eta-Mn3N2 in I4/mmm, spins alternating (100) planes by DFT-HSE06 → largest spin moment on one atom 4.018 μB [experiment: Mn3N2 (I4/mmm): ordered moment = 3.4 μB (for Mn, 11 K, neutron powder diffraction)]
trigonal Mn3NbZn8 in P3m1, trigonal, at 15 GPa by vdW-DF2 (remark: doubtful: the result may owe much to the strain of another method's geometry) → largest spin moment on one atom 2.929 μB
BaLaNiSbO6 in Cm by PBE0-1/3 → largest spin moment on one atom 1.779 μB
EuFCl in P4/nmm by DFT-r2SCAN → largest spin moment on one atom 6.598 μB
ScHfCoZn in P4mm, spins ferromagnetic by DFT-PBEsol (remark: doubtful) → largest spin moment on one atom 0.320 μB
triclinic Li4MnVP3O12 in P1, triclinic by PBEsol+U → largest spin moment on one atom 4.630 μB
MnBr3 in R-3, spins ferromagnetic by DFT-r2SCAN → largest spin moment on one atom 4.022 μB
trigonal BaFeS2O8 in P-3m1, trigonal by DFT-PBEsol → largest spin moment on one atom 3.493 μB